Calculated properties

## Ge6SnSi3C6 (Pm), (001) biaxial strain, ε = +2%
rSCAN results
calculated smallest direct gap: 0.381 eV

## VCu2Ge (I4/mmm), -2% [110] uniaxial strain
DFT-PBEsol results
volume: 13 Å³ per atom

## MnCo4Te6 (R-3), (0001) biaxial strain, ε = -3%
DFT-r2SCAN results
remark: not the ground state; doubtful
volume: 20 Å³ per atom

## Ag4Au5Zn (P2/m)
DFT-r2SCAN results
elastic Debye temperature: 164.4 K

## LiTaRuSi (F-43m)
DFT (LDA) results
hole mass (harmonic mean over directions): 0.606 m_e
shear modulus (Hill average): 100.7 GPa
Young's modulus (Hill average): 260.5 GPa
elastic constant C11: 290.4 GPa
elastic constant C12: 169.3 GPa

## MgPb5Se2Te4 (P3m1)
rev-vdW-DF2 results
calculated smallest direct gap: 0.923 eV

## Si5Ge3C2 (Cm)
DFT-r2SCAN results
lattice constant a: 12.01 Å
lattice constant b: 3.571 Å
lattice constant c: 8.855 Å
density: 3.853 g/cm³
mean distance to the nearest neighbour: 2.039 Å
β of the conventional cell: 119.8 °

## La4RhAg3 (Pmm2)
HSEsol results
volume: 27 Å³ per atom

## TiIrCu4 (F-43m)
rSCAN results
remark: doubtful: it includes the strain energy of another functional's geometry
formation energy: -0.2 eV per atom

## PbCrF6 (R-3m)
SevenNet-0 (machine-learned potential) results
volume: 13 Å³ per atom

## CaMg2Ir (Cmcm), (001) biaxial strain, ε = -1%
DFT-r2SCAN results
longest distance from Ir to its first shell of neighbours: 3.008 Å
strain normal to the (001) plane: 0.811 %

## GeC2N2Se2 (P-1)
PBE0-1/3 results
calculated smallest direct gap: 3.947 eV

## LaBiGeN2O2 (P3m1), at the lattice parameters of LaLuGeN2O2
DFT-HSE06 results
calculated smallest direct gap: 2.366 eV

## La3Cu (Imm2)
TM results
density of states within about 0.2 eV of the Fermi level: 1.157 states/eV per atom
mean Fermi velocity: 2.572 10⁵ m/s

## B2 CoGa (Pm-3m), +0.75% biaxial strain in the (111) plane
PET-OMat-S (machine-learned potential) results
volume: 12 Å³ per atom
measured: unstrained CoGa (Pm-3m): volume 11.92 Å³/atom (diffraction)

## LuZnF5 (C2/c)
DFT-PBEsol results
electron effective mass: 0.52 electron masses